Calculated properties

With HSE06@PBE, we obtain for HfZrCl8 (P2) (+3% biaxial strain in the (001) plane, other dimensions held) a calculated minimum direct band gap of 5.317 eV.
Calculations on CdHgSe2 (P3m1) (-2.4% uniaxial strain along [1-100]) with r2SCAN (remark: doubtful: the gap is so narrow that the bands may be crossed or inverted) yield a calculated minimum direct band gap of 0.059 eV.
With rVV10, we obtain for CdGe2Br6 (No. 164) a calculated minimum direct band gap of 2.097 eV.
Calculations on ordered Ge0.5Sn0.5TiO3 (No. 123) with revPBE yield a calculated minimum direct band gap of 1.424 eV.
Calculations on ordered BaZr0.5Ti0.5O3 (No. 99) (input geometry with Cm symmetry) with r2SCAN yield a calculated minimum direct band gap of 3.014 eV.
With GLLB-SC, we obtain for ordered Ge1.5Si1.5N4 (No. 5) (-1.2% [001] uniaxial strain) a calculated minimum direct band gap of 5.051 eV.
With GW (G0W0 from PBE), we obtain for ordered W0.5Mo0.5SSe (No. 8) a calculated minimum direct band gap of 1.687 eV. In the lab, W0.5Mo0.5SSe (alloy, P63/mmc) shows an optical gap of 1.74 eV (nanostructure, UV-Vis absorbance).
With PBE0, we obtain for ordered Sc0.5Al0.5N (No. 156) (under 20 GPa) a calculated minimum direct band gap of 4.292 eV.
With HSE06@PBE, we obtain for SnGeSi2O8 (P1) a calculated minimum direct band gap of 4.817 eV.
Calculations on SrTiO3 (No. 99) with GW (G0W0 from LDA) yield a calculated minimum direct band gap of 3.883 eV. When SrTiO3 (Pm-3m) is measured, the smallest direct gap is 3.74 eV (photoelectrolysis quantum efficiency).
Calculations on ZrSnS3Se (No. 156) ((0001) biaxial strain, ε = -3.6%) with HSE06 (remark: doubtful: the step to a band edge, which was taken from another method's bands, may not hold here) yield a calculated minimum direct band gap of 1.799 eV.
With GW (G0W0 from LDA), we obtain for Li2SnN2 (P-3m1) a calculated minimum direct band gap of 3.354 eV.